First-principles data

Ge2SiN4 in Cc, -2.4% biaxial strain in the (001) plane by PBEsol -> a-axis lattice constant 6.567 angstrom, cell parameter along the b axis 9.222 angstrom, length of lattice vector c 5.800 angstrom, mass per unit volume 5.258 g/cm3, average nearest-neighbor distance 1.765 angstrom, shortest bond length from Ge to its first coordination sphere 1.805 angstrom
Ta3WC4 in R-3m, -2% uniaxial strain along [0001] by PBEsol -> a-axis lattice constant 3.145 angstrom, length of lattice vector c 29.97 angstrom, mass per unit volume 15.04 g/cm3, average nearest-neighbor distance 2.197 angstrom, shortest bond length from Ta to its first coordination sphere 2.204 angstrom, maximum first-shell bond length around tantalum 2.216 angstrom
Hf-Mn-Pb compound HfMnPb in P-62c by PBE -> a-axis lattice constant 7.585 angstrom, length of lattice vector c 7.075 angstrom
Sn3Si5 (tin silicide) in P-43m, uniaxial [111] strain of +1.2% by PBEsol -> a-axis lattice constant 5.863 angstrom, mass per unit volume 4.092 g/cm3, average nearest-neighbor distance 2.472 angstrom, shortest bond length from Si to its first coordination sphere 2.403 angstrom, maximum first-shell bond length around silicon 2.596 angstrom, mean transverse strain ε_trans -0.233 %
Li2CuO2 (lithium copper oxide) in Immm by r2SCAN -> a-axis lattice constant 2.859 angstrom, cell parameter along the b axis 3.661 angstrom, length of lattice vector c 9.256 angstrom, mass per unit volume 3.752 g/cm3, average nearest-neighbor distance 1.937 angstrom; vs measured: a = 3.662, b = 2.864, c = 9.395 Å (orthorhombic Immm, laboratory powder X-ray diffraction, on the paper's own axes), density = 3.68 g/cm³ (single crystal, X-ray diffraction)
CoNiGeSi in P21/m by PBEsol -> a-axis lattice constant 5.191 angstrom, cell parameter along the b axis 3.238 angstrom, length of lattice vector c 5.850 angstrom, mass per unit volume 7.374 g/cm3, average nearest-neighbor distance 2.279 angstrom, ∠(a, c) of the conventional cell 90.37 degrees
CaPbTi2O6 in P4mm by PBE -> a-axis lattice constant 3.806 angstrom, length of lattice vector c 9.237 angstrom, mass per unit volume 5.449 g/cm3, average nearest-neighbor distance 1.980 angstrom, shortest bond length from Ca to its first coordination sphere 2.346 angstrom, maximum first-shell bond length around calcium 2.346 angstrom
Li4AsH in I41/a, uniaxial [001] strain of -2.25% by PBEsol -> a-axis lattice constant 5.372 angstrom, length of lattice vector c 12.21 angstrom, mass per unit volume 1.955 g/cm3, average nearest-neighbor distance 1.975 angstrom, shortest bond length from H to its first coordination sphere 1.867 angstrom, maximum first-shell bond length around hydrogen 1.867 angstrom